DFT results

Within DFT (PBE), Ir2WTi (P4/mmm) (remark: doubtful: it includes the strain energy of another functional's geometry) is found to have a formation enthalpy of -0.52 eV per atom.
Cd2SeTe (P-4m2) was studied in DFT-LDA, where its formation enthalpy equals -0.44 eV per atom.
Within DFT (PBE), BaTiTe3 (P63/mmc) is found to have a formation enthalpy of -1.08 eV per atom.
Mg4Hg2Se3Te3 (P3m1) was studied in r2SCAN+D3(BJ), where its formation enthalpy equals -0.88 eV per atom.
Zn2Mn3Cr3C2 (P-4m2) was studied in DFT (PBE), where its formation enthalpy equals 0.03 eV per atom.
Within DFT (PBEsol), Nb2Ti3N5 (R-3m) is found to have a formation enthalpy of -1.66 eV per atom.
ilmenite-type ZnSiO3 was studied in r2SCAN meta-GGA (remark: doubtful: it includes the strain energy of another functional's geometry), where its formation enthalpy equals -2.40 eV per atom. In the lab, ZnSiO3 (phase not stated) shows a formation enthalpy of -1260 kJ/mol (298 K).
Within DFT (PBE), InCrO3 (R3c) is found to have a formation enthalpy of -1.70 eV per atom.
Within optB88-vdW, ThSbTe (P4/nmm) (remark: doubtful: it includes the strain energy of another functional's geometry) is found to have a formation enthalpy of -1.07 eV per atom.
Within DFT (PBEsol), FeCo (Cmmm) is found to have a formation enthalpy of 0.01 eV per atom.
Within r2SCAN+rVV10, TiZrPb2O6 (Amm2) (remark: doubtful: it includes the strain energy of another functional's geometry) is found to have a formation enthalpy of -2.72 eV per atom.
Within PET-OMAD-S (machine-learned potential), CdZn4SSe4 (R3m) is found to have a formation enthalpy of -0.66 eV per atom.
Within vdW-DF-C09, Pd4Cu3Ag2Ni3 (P3m1) (remark: doubtful: it includes the strain energy of another functional's geometry) is found to have a formation enthalpy of 0.07 eV per atom.
Within PW91, GeSi7 (P-43m) is found to have a formation enthalpy of 0.01 eV per atom.
GeBiSb3S7 (P3m1) was studied in r2SCAN meta-GGA (remark: doubtful: it includes the strain energy of another functional's geometry), where its formation enthalpy equals -0.25 eV per atom.
Sc5Pb3 (P63/mcm) was studied in optB88-vdW (remark: doubtful: it includes the strain energy of another functional's geometry), where its formation enthalpy equals -0.50 eV per atom. In experiments on Sc5Pb3 (P63/mcm), the formation enthalpy is -490 kJ/mol (give or take 0.03, by direct synthesis calorimetry).